First-principles data

crystal  space group  system  lab value  functional  remark  result
ZrSiC2  Cm  -  -  GGA-PBEsol  -  computed VBM–CBM gap 0.4 eV
MoSSe  Pnma  -  MoSSe (Janus 1H monolayer, P3m1): optical gap 1.75 eV (monolayer, 77 K, photoluminescence)  r2SCAN+D3(BJ)-ATM  -  computed widest DOS gap near the Fermi level EF 1.009 eV; computed E_gap (HOMO-LUMO) 1.009 eV
ordered Si0.875Ge0.125  P-43m  -  -  AM05  -  maximum zone-centre vibrational frequency of the computational cell 505.7 cm-1; enthalpy of mixing ΔH_mix with respect to pure Fd-3m germanium and Fd-3m silicon 6.028 meV/atom
Ti2CSn MAX phase  P63/mmc  (11-20) facet, d_slab = 4.8 Å  -  r²SCAN  doubtful: it includes the strain energy of another functional's geometry  E_surf 2.1 J/m²
Ti2InC  P63/mmc  indium-site cadmium (Cd_In), substituted fraction x = 1/8  -  GGA-PBEsol  -  substitution energy E_sub 0.6 eV
PdZn  R-3m  -  -  GGA-PBE  -  average DOS within approximately ±0.4 eV of the Fermi level 0.355 states/eV per atom
CdZnO2  P-4m2  neutral Cu interstitial, 32-atom cell, from the pure elements  -  SevenNet-l3i5 (machine-learned potential)  -  formation enthalpy 1.6 eV
strontium disilicide  P-3m1  silicon-site antimony (Sb_Si), substituted fraction x = 1/18  -  r²SCAN  doubtful: it includes the strain energy of another functional's geometry  substitution energy E_sub 0.5 eV